Relaxed structures from a DFT study of interstitial Pd in SrBi2Ta2O9 (Cmc21)

They can include metastable forms and reference structures, such as a clean host or a free molecule. Learned potentials proposed many of the starting structures, and made any amorphous part.

A periodic cell (Bi16O72PdSr8Ta16, charge +1, atomic moments summing to 1 μB), relaxed in r2SCAN with forces of up to 0.22 eV/Å left:
113
Lattice="0 0 -11.1166 0 11.1055 -5.5583 12.5713 -2.7764 0" pbc="T T T"
O 10.448 8.413 -15.507
O 1.711 8.38 -15.382
O 6.316 8.434 -15.181
O 8.618 4.549 -14.084
O 3.968 7.316 -14.083
O 12.562 3.934 -14.048
Ta 10.478 4.181 -13.988
Ta 2.129 6.966 -13.994
Sr 12.56 6.95 -13.977
Bi 5.131 9.686 -13.688
Bi 5.055 4.045 -13.564
Bi 7.629 6.744 -13.601
O 10.434 2.701 -12.718
O 2.121 5.497 -12.689
O 10.452 8.262 -12.728
O 1.678 2.721 -12.62
O 10.865 5.511 -12.609
O 1.706 8.283 -12.598
O 6.454 8.376 -12.488
O 6.293 5.513 -12.391
O 6.283 2.725 -12.306
O 8.607 6.563 -11.355
O 8.595 1.015 -11.291
O 12.547 1.615 -11.34
O 3.919 3.751 -11.286
Ta 1.987 4.11 -11.27
O 12.561 7.176 -11.271
O 3.966 9.414 -11.326
Sr 12.539 -1.423 -11.203
Ta 10.438 1.376 -11.215
Sr 12.55 4.171 -11.205
Ta 10.458 6.935 -11.218
Ta 2.096 9.703 -11.233
Bi 5.155 7.425 -11.029
Bi 7.584 -1.22 -10.795
Bi 5.039 1.599 -10.741
Bi 7.523 4.362 -10.749
O 2.112 0.083 -9.937
O 10.472 2.852 -9.938
O 1.906 5.581 -9.896
O 10.43 8.411 -9.945
O 10.882 0.063 -9.837
O 1.674 2.81 -9.837
Pd 4.036 5.335 -9.763
O 10.842 5.606 -9.83
O 1.712 8.377 -9.831
O 6.301 0.064 -9.553
O 6.247 5.693 -9.631
O 6.345 8.508 -9.592
O 6.323 2.835 -9.514
O 8.629 -0.978 -8.571
O 12.561 -1.625 -8.506
O 3.949 1.722 -8.493
O 12.539 3.966 -8.471
O 8.593 4.544 -8.539
O 3.918 7.274 -8.5
Ta 10.474 -1.371 -8.445
Ta 2.081 1.408 -8.43
Sr 12.564 1.418 -8.413
Ta 10.448 4.187 -8.434
Ta 2.038 6.992 -8.391
Sr 12.544 6.957 -8.416
Bi 7.606 1.219 -7.98
Bi 7.509 6.729 -7.994
Bi 5.058 9.555 -7.973
Bi 5.018 3.827 -7.769
O 2.065 -0.071 -7.162
O 10.442 2.704 -7.165
O 10.448 8.259 -7.167
O 10.865 -0.039 -7.053
O 1.701 2.746 -7.053
O 2.079 5.499 -7.129
O 10.838 5.509 -7.044
O 1.675 8.299 -7.037
O 6.303 -0.057 -6.795
O 6.298 8.226 -6.805
O 6.271 5.444 -6.746
O 6.401 2.632 -6.645
O 8.599 6.574 -5.761
O 3.945 9.346 -5.774
O 8.622 1.023 -5.743
Ta 10.469 1.383 -5.66
O 12.564 1.638 -5.719
O 3.936 3.771 -5.704
Ta 10.453 6.93 -5.661
O 12.562 7.176 -5.713
Sr 12.557 -1.403 -5.644
Ta 2.068 4.16 -5.64
Sr 12.55 4.176 -5.616
Ta 2.103 9.726 -5.642
Bi 7.644 -1.13 -5.184
Bi 7.58 4.329 -5.178
Bi 5.041 7.11 -5.223
Bi 5.047 1.511 -5.122
O 2.094 0.078 -4.392
O 10.466 2.853 -4.378
O 2.103 5.619 -4.353
O 10.865 0.051 -4.281
O 1.675 2.824 -4.266
O 10.849 5.609 -4.268
O 6.318 0.126 -3.976
O 6.276 5.64 -4.005
O 6.303 2.887 -3.948
O 8.624 -0.96 -2.984
O 3.942 1.747 -2.979
O 12.552 -1.627 -2.949
Ta 10.471 -1.373 -2.88
Ta 2.097 1.378 -2.904
Sr 12.538 1.407 -2.885
Bi 7.556 1.254 -2.383
O 2.09 -0.073 -1.607
O 10.845 -0.046 -1.488
O 6.278 -0.083 -1.218
